DFT results

TiWRuCu (P4mm), (110) surface, 8.8 Å film by DFT (PBEsol) -> theoretical band gap 0.00 eV
Sc2Y (#166), (11-20) slab, thickness t = 5.0 Å by DFT (PBEsol) -> mean distance to the nearest neighbour 3.074 Å, distance between the film's outermost nuclei 3.495 Å, shortest distance between two atoms 3.019 Å
LiIrAl2 (#225), neutral Ir vacancy, 32-atom host supercell, chemical potentials taken from the elemental phases by PET-OMat-S (machine-learned potential) -> defect formation energy 3.12 eV
Ru2NiCu (#166), (11-20) slab, thickness t = 3.9 Å by DFT (PBEsol) -> surface energy 2.79 J/m²
Ag3NbS4 (#215) by DFT (PBEsol) -> mean electronic relative permittivity 5.308, long-wavelength refractive index (mean over directions) 2.304, birefringence (extraordinary less ordinary index) 0.000
delta-MoN (P63mc) by DFT (PBEsol) -> lattice constant a 5.683 Å, lattice constant c 5.609 Å [observed: a = 5.725, c = 5.608 Å (hexagonal, N superlattice)]
Hf3CN2 (#164), substitutional B impurity at the N site, doped with 12.5% boron by DFT (PBEsol) -> lattice constant a 3.225 Å, lattice constant c 7.878 Å, mean distance from the doped site to its 6 nearest neighbours 2.288 Å, change in volume per atom 1.621 %
CsBiO3 (#221) by MACE-MPA-0 (machine-learned potential) -> shear modulus (Hill average) 40.60 GPa, Young's modulus (Hill average) 100.3 GPa, elastic constant C11 117.0 GPa, elastic constant C12 35.97 GPa, elastic constant C44 40.68 GPa, Poisson's ratio (Hill average) 0.235
Pb2Be2MgS5 (#12), (100) slab, thickness t = 19.3 Å by HSE06@PBE -> electron affinity 4.76 eV
Sr3GaN3 (#176), (0001) slab, thickness t = 13.4 Å by DFT (PBEsol) -> ionization potential 3.50 eV
HfSnSe4 (P2/m), sheet, 2 layers by DFT (LDA) -> work function 6.02 eV
ordered GaSe0.5S0.5 (#156), ultrathin sheet, 3 ML by HSE06@PBE (remark: doubtful) -> ionization potential 6.29 eV
sodalite-type magnesium oxide, neutral H in an interstitial position, 24-atom supercell, Mg-rich conditions by PBEsol+D3(BJ) -> defect formation energy 1.85 eV
GePbCSn (#160) by DFT (PBEsol) -> density of states within about 0.2 eV of the Fermi level 0.199 states/eV per atom
rocksalt titanium nitride, (001) slab, thickness t = 12.7 Å by SCAN (remark: doubtful: it includes the strain energy of another functional's geometry) -> surface energy 1.47 J/m²
Li4BaSe2I2 (P4/mmm), Bi substituting for Se, 1 in 8 by DFT (PBEsol) -> theoretical widest gap near the Fermi level 0.342 eV, theoretical gap between filled and empty levels 0.342 eV
SrCuSb (#194) by DFT (PBE) (remark: doubtful) -> density of states within about 0.4 eV of the Fermi level 0.124 states/eV per atom
Pb4HfZr3O12 (I4mm) by DFT (PBEsol) -> hole mass (harmonic mean over directions) 0.564 m_e
AlInGa2S6 (#146) by DFT (PBE) -> volume 19.5 Å³ per atom
AuInTe2 (P3m1), (11-20) surface, 9.3 Å film by DFT (PBE) -> electron affinity 4.15 eV
Al2PSb (P3m1), (11-20) surface, 8.2 Å film by DFT (PBEsol) -> ionization potential 5.14 eV
baddeleyite-type NbNO (P21/c), (001) surface, 7.6 Å film by PBE0@PBE -> electron affinity 4.22 eV
cadmium tin arsenide (CdSnAs2) (#166), (11-20) slab, thickness t = 6.0 Å by DFT (LDA) -> density of states within about 0.2 eV of the Fermi level 0.810 states/eV per atom
indium antimonide-I, (110) slab, thickness t = 6.9 Å by DFT (PBEsol) -> ionization potential 4.60 eV [observed: ionisation energy 4.77 eV (single crystal, (110) face, photoelectric threshold)]
rutile (titanium dioxide), (100) slab, thickness t = 6.9 Å by DFT (PBEsol) -> ionization potential 7.81 eV [observed: TiO2 (P42/mnm): ionisation energy 8 eV ((110) face)]
WMoN2 (Imm2), (100) surface, 7.2 Å film by optB88-vdW -> density of states within about 0.2 eV of the Fermi level 0.649 states/eV per atom
L12 TiPd3 (#221), (111) slab, thickness t = 8.9 Å by DFT (PBEsol) -> density of states within about 0.2 eV of the Fermi level 0.463 states/eV per atom
SnHgSeTe (Pm), under -1.6% of biaxial strain in the (100) plane ({100} on the underlying tetragonal axes) by rev-vdW-DF2 (remark: doubtful) -> density of states within about 0.4 eV of the Fermi level 0.374 states/eV per atom
wurtzite indium nitride (#186), (10-10) slab, thickness t = 6.1 Å by PET-OMat-S (machine-learned potential) -> surface energy 1.11 J/m²
Ni2SiO4 (Fd-3m), In substituting for Si, 1 in 4 by DFT (LDA) (remark: doubtful: the moment doesn't fit the electron count, so bands are partly filled on this k-mesh) -> net spin moment of the cell 15.12 μB, largest spin moment on one atom 1.515 μB
In4AlAs2Sb3 (#160), (11-20) slab, thickness t = 9.0 Å by HSEsol -> theoretical smallest direct gap 1.264 eV
ZrSnS4 (#10), ultrathin sheet, 2 ML by PBE+D3(BJ) -> ionization potential 6.55 eV